Computed values

Q: What does PET-MAD-S 1.6 (machine-learned potential) give for tetragonal BaCuTe₂ (P4/nmm, no. 129)?
A: The volume is 31 Å³ per atom.

Task: estimate the DFT (PBEsol) result for rhombohedral PbNiC₂O₆ (R-3m, no. 166).
Answer: volume 11 Å³ per atom

Task: estimate the HSE06+D3(BJ) result for C12H4I4O2S4 (P-1) (at 1.5 GPa).
Answer: volume 15 Å³ per atom
In experiments on C12H4I4O2S4 (P-1) at ambient pressure, the volume is 17.76 Å³/atom (300 K, diffraction).

Q: What does SevenNet-0 (machine-learned potential) give for tetragonal Sc₄PSe₃ (I4/mmm, no. 139)?
A: The volume is 20 Å³ per atom.

Task: estimate the MACE-MPA-0 (machine-learned potential) result for Mn3Fe9NiPt2 (Cm).
Answer: volume 12 Å³ per atom

Q: What does HSE06 hybrid DFT give for hexagonal BaRh₃Zn₂ (P6/mmm, no. 191) (biaxially strained by -3.6% in the (0001) plane)?
A: The volume is 17 Å³ per atom.

Q: What does DFT (PBEsol) give for tetragonal sodium tantalum oxide (P4/mbm, no. 127)?
A: The volume is 12 Å³ per atom.
In experiments on NaTaO3 (Pnma), the volume is 11.74 Å³/atom (diffraction).

Q: What does OFR2 give for Ti2Ni3Si4 (P-3m1)?
A: The volume is 14 Å³ per atom.

Task: estimate the TM result for hexagonal InPbSb (P6₃mc, no. 186) (biaxially strained by +1.5% in the (0001) plane).
Answer: volume 31 Å³ per atom

Q: What does DFT (PBEsol) give for orthorhombic PdAu₅Cu₄ (Cmmm, no. 65)?
A: The volume is 15 Å³ per atom.

Q: What does r2SCAN meta-GGA give for monoclinic AgCu (P2₁/m, no. 11) (uniaxial [001] strain of -1.5%)?
A: The volume is 14 Å³ per atom.

Task: estimate the HSE06 hybrid DFT result for cubic ordered Sc₀.₂₅Al₀.₇₅N (P-43m, no. 215).
Answer: volume 11 Å³ per atom